Formula & Space group & System & Functional & Result & expt. \\
\hline
SeTe & C2/m, #12 & -1% biaxial strain parallel to (001) & r²SCAN+D3(BJ) & lattice constant a 5.903 Å; lattice parameter b 8.752 Å; lattice parameter c 4.906 Å; mass per unit volume 5.689 g/cm3; mean nearest-neighbour distance 2.586 Å; shortest center-to-vertex distance in the Te coordination polyhedron 2.845 Å & - \\
MgZnHg2Te4 & I-42m, #121 & +1% biaxial strain parallel to (001) & HSE & lattice constant a 6.515 Å; lattice parameter c 12.62 Å; mass per unit volume 6.207 g/cm3; mean nearest-neighbour distance 2.736 Å; shortest center-to-vertex distance in the Zn coordination polyhedron 2.679 Å; longest Zn bond length in the first coordination shell 2.679 Å & - \\
HgZn5Se2Te4 & P3m1 & - & HSE & lattice constant a 4.282 Å; lattice parameter c 21.15 Å; mass per unit volume 5.912 g/cm3; mean nearest-neighbour distance 2.590 Å & - \\
AgGaP2Se6 & P-31c, #163 & -1% biaxial strain parallel to (0001) & HSE06+D3 & lattice constant a 6.307 Å; lattice parameter c 13.71 Å; mass per unit volume 5.016 g/cm3; mean nearest-neighbour distance 2.293 Å; shortest center-to-vertex distance in the Se coordination polyhedron 2.185 Å; longest Se bond length in the first coordination shell 2.185 Å & unstrained AgGaP2Se6 (P-31c): a = 6.375, c = 13.32 Å (diffraction); unstrained AgGaP2Se6 (β, trigonal): density = 5.05 g/cm³ (calculated from lattice parameters, X-ray density) \\
AgF2 & Cmce & +0.5% biaxial strain in the (010) plane & r²SCAN+D3(BJ) & lattice constant a 5.711 Å; lattice parameter b 5.596 Å; lattice parameter c 5.219 Å; mass per unit volume 5.808 g/cm3; mean nearest-neighbour distance 2.084 Å; shortest center-to-vertex distance in the Ag coordination polyhedron 2.084 Å & unstrained AgF2 (Pbca): density = 5.942 g/cm³ (293 K) \\
Nb3Te & Pm-3n, #223 & - & r²SCAN & lattice constant a 5.269 Å; mass per unit volume 9.223 g/cm3; mean nearest-neighbour distance 2.712 Å & a = 5.261 Å \\
Ga4Al3N7 & R3m, #160 & - & HSE & lattice constant a 2.923 Å; lattice parameter c 50.18 Å; mass per unit volume 6.144 g/cm3; mean nearest-neighbour distance 2.059 Å & - \\
Pb3SnSeTe2S & Pmm2 & -0.8% biaxial strain in the (001) plane & HSE & lattice constant a 4.365 Å; lattice parameter b 6.265 Å & - \\
BaCuGa3 & I4mm, #107 & +2.4% biaxial strain parallel to (001) & r²SCAN & lattice constant a 4.525 Å; lattice parameter c 10.66 Å; mass per unit volume 6.240 g/cm3; mean nearest-neighbour distance 2.735 Å; shortest center-to-vertex distance in the Cu coordination polyhedron 2.557 Å; longest Cu bond length in the first coordination shell 2.594 Å & - \\
Cd5Zn3S7Te & Cm, #8 & - & HSE & lattice constant a 14.28 Å; lattice parameter b 8.175 Å; lattice parameter c 6.671 Å; mass per unit volume 4.736 g/cm3; mean nearest-neighbour distance 2.438 Å; lattice parameter β (conventional cell) 90.39 ° & - \\
HfTiS2Se2 & P-3m1, #164 & -0.5% biaxial strain parallel to (0001) & r²SCAN+D3(BJ) & lattice constant a 3.566 Å; lattice parameter c 11.87 Å; mass per unit volume 5.694 g/cm3; mean nearest-neighbour distance 2.541 Å; shortest center-to-vertex distance in the Hf coordination polyhedron 2.626 Å; longest Hf bond length in the first coordination shell 2.626 Å & - \\
In3Al2B2N7 & I4mm & at 9 GPa & r²SCAN & lattice constant a 3.155 Å; lattice parameter c 27.41 Å; mass per unit volume 6.306 g/cm3; mean nearest-neighbour distance 1.781 Å; shortest center-to-vertex distance in the B coordination polyhedron 1.370 Å; longest B bond length in the first coordination shell 1.575 Å & - \\
CuCoSnS4 & Imma, #74 & - & r²SCAN & lattice constant a 7.002 Å; lattice parameter b 7.135 Å; lattice parameter c 9.989 Å; mass per unit volume 4.917 g/cm3; mean nearest-neighbour distance 2.335 Å & - \\
TiWAl6 & C2/m, #12 & ε_[100] = -1%, uniaxial & r²SCAN & lattice constant a 9.114 Å; lattice parameter b 3.786 Å; lattice parameter c 7.622 Å; mass per unit volume 5.443 g/cm3; mean nearest-neighbour distance 2.683 Å; shortest center-to-vertex distance in the Ti coordination polyhedron 2.683 Å & - \\
elemental selenium & C222_1, #20 & ε_[010] = -2%, uniaxial & rev-vdW-DF2 & lattice constant a 5.395 Å; lattice parameter b 8.746 Å; lattice parameter c 4.790 Å; mass per unit volume 4.641 g/cm3; mean nearest-neighbour distance 2.305 Å; shortest center-to-vertex distance in the Se coordination polyhedron 2.305 Å & unstrained Se (hexagonal (metallic), P3121): density = 4.79 g/cm³ \\
Mo4Ru6CoNi & Cm, #8 & ε_[001] = +0.75%, uniaxial & r²SCAN & lattice constant a 26.09 Å; lattice parameter b 2.712 Å; lattice parameter c 4.746 Å; mass per unit volume 11.14 g/cm3; mean nearest-neighbour distance 2.617 Å; shortest center-to-vertex distance in the Ru coordination polyhedron 2.538 Å & - \\